formula & space group & system & theory & remark & result & observed \\
\hline
rhombohedral InSb & R-3m & - & GGA-PBEsol & doubtful: the k-mesh, or the interpolation on it, may be too coarse & mass per unit volume 7.511 g/cc; mean nearest-neighbour distance 3.298 Å; a 3.298 Å; unit-cell parameter c 16.66 Å; average In-site bond length (12 nearest neighbors) 3.332 Å & InSb (cubic, F-43m): density = 5.775 g/cm³ (300 K) \\
cubic Al3Co & Pm-3m & - & GGA-PBE & - & D(E) averaged from about 0.2 eV below to about 0.2 eV above E_F 0.369 states/eV per atom & - \\
PtSe2 & - & freestanding sheet & HSE06@PBE & - & EA 4.3 eV & - \\
rocksalt LiBr & Fm-3m & at 3 gigapascals & PBE+D4 & - & computed band gap 5.5 eV & LiBr (rock salt, Fm-3m) at ambient pressure: band gap = 7.6 eV (mostly low-temperature values) \\
rocksalt ScN & Fm-3m & [001]–[110] shear strain: +1.5% & HSE & - & computed E_g (direct) 1.973 eV & unstrained ScN (rock-salt, Fm-3m): smallest direct gap = 2.1 eV \\
rhombohedral TaSiC2 & R3m & - & PW91 & - & D(E) averaged from about 0.2 eV below to about 0.2 eV above E_F 0.393 states/eV per atom; average Fermi velocity 3.625 10⁵ m/s & - \\
trigonal Cd2SeTe & P3m1 & ε_biax = +1.5% in the (0001) plane & GGA-PBE & - & frequency of the lowest Γ-point optical mode (negative values denote imaginary frequencies) 28.71 1/cm & - \\
monoclinic B2NP & Cm & - & GGA-PBE & - & computed band gap 0.0 eV & - \\
trigonal SiGe & P-3m1 & -4.5% [0001] uniaxial strain & r²SCAN & doubtful & average electron effective mass 0.17 m₀ & - \\
chalcopyrite AlAgSe2 & - & ε_biax = +1.5% in the (110) plane & PET-MAD-S 1.6 (machine-learned potential) & - & frequency of the lowest Γ-point optical mode (negative values denote imaginary frequencies) 33.92 1/cm & - \\
trigonal W3TaTi2 & P3m1 & ε_biax = +0.8% in the (0001) plane & r²SCAN & - & a 4.545 Å; unit-cell parameter c 5.544 Å; mass per unit volume 13.87 g/cc; mean nearest-neighbour distance 2.746 Å; minimum distance from Ta to its nearest neighbors 2.749 Å; maximum first-shell bond length around tantalum 3.279 Å & - \\
orthorhombic AlAuH4 & Cmmm & - & revPBE & - & D(E) averaged from about 0.2 eV below to about 0.2 eV above E_F 0.018 states/eV per atom & - \\
trigonal Ga3In3N4Sb2 & P3m1 & - & GGA-PBEsol & - & atomic volume 18 Å^3/atom & - \\
In2GeSiO7 & Cm & +4.5% shear strain between [001] and [010] & HSE06@PBE & - & computed E_g (direct) 4.299 eV & - \\
rhombohedral TaLi2SbO6 & R3 & at 6 gigapascals & GGA-PBE & - & a 5.108 Å; unit-cell parameter c 13.68 Å; mass per unit volume 6.649 g/cc; mean nearest-neighbour distance 1.956 Å; minimum distance from Sb to its nearest neighbors 1.966 Å; maximum first-shell bond length around antimony 2.014 Å & - \\
fluorite-type SiO2 & - & - & DFT-LDA & - & E_form -2.1 eV atom⁻¹ & SiO2 (α-quartz): formation enthalpy = -910.7 kJ/mol (298 K, assessed for consistency with phase equilibria) \\
tetragonal CuSe3 & P4/mmm & - & GGA-PBE & - & average Fermi velocity 11.76 10⁵ m/s & - \\
spinel Al2CdO4 & Fd-3m & - & SevenNet-0 (machine-learned potential) & - & atomic volume 11 Å^3/atom & - \\
rhombohedral SnZrHf2S8 & R3m & - & SevenNet-l3i5 (machine-learned potential) & - & E_form -1.0 eV atom⁻¹ & - \\
orthorhombic Lu2AlLaO6 & Amm2 & - & GGA-PBE & - & mass per unit volume 7.752 g/cc; mean nearest-neighbour distance 2.105 Å; a 3.556 Å; b lattice parameter 8.910 Å; unit-cell parameter c 8.273 Å; average Al-site bond length (7 nearest neighbors) 2.387 Å & - \\
cubic PbTiO3 & Pm-3m & - & rev-vdW-DF2 & - & atomic volume 12 Å^3/atom & PbTiO3 (P4mm): volume = 12.63 Å³/atom (diffraction) \\
monoclinic GeSi3O8 & C2 & ε_biax = -0.8% in the (001) plane & rigid-ion Morse (force field) & - & atomic volume 14 Å^3/atom & - \\
orthorhombic ZrHfN & Cmmm & uniaxial [010] strain of +2%, laterally clamped & vdW-DF-cx & - & D(E) averaged from about 0.2 eV below to about 0.2 eV above E_F 0.477 states/eV per atom; ΔE vs. the undeformed cell 6.476 meV/atom; uniaxial stress (+ tensile, − compressive) 6.528 GPa & - \\
rhombohedral BeK4As2 & R-3m & - & HSE06@PBE & - & computed band gap 1.6 eV & - \\
orthorhombic PbCa3F8 & Cmmm & - & HSE06@PBE & - & computed E_g (direct) 6.450 eV & - \\
Ge3Sb4 & Fd-3m & - & optB88-vdW & - & computed band gap 0.0 eV & - \\
orthorhombic TaAlO4 & Cmc21 & ε_biax = +1.5% in the (001) plane & GGA-PBEsol & doubtful & average electron effective mass 2.29 m₀ & - \\
hexagonal BiCu & P63/mmc & uniaxial [1-100] strain of +3.6%, laterally clamped & GGA-PBEsol & - & frequency of the lowest Γ-point optical mode (negative values denote imaginary frequencies) 50.38 1/cm & - \\
orthorhombic Ti6TaNbSi8 & Pmm2 & - & r²SCAN & - & computed band gap 0.0 eV & - \\
MgZn5O6 & P31m & - & GGA-PBE & - & atomic volume 12 Å^3/atom & - \\
tetragonal LuYMgO4 & I4mm & - & GGA-PBEsol & doubtful & hole eff. mass (directional harmonic avg.) 1.367 m₀ & - \\
AlB3N4 & P-6m2 & - & rev-vdW-DF2 & - & a 2.635 Å; unit-cell parameter c 26.86 Å; mass per unit volume 2.374 g/cc; mean nearest-neighbour distance 1.559 Å; minimum distance from B to its nearest neighbors 1.521 Å; maximum first-shell bond length around boron 1.521 Å & - \\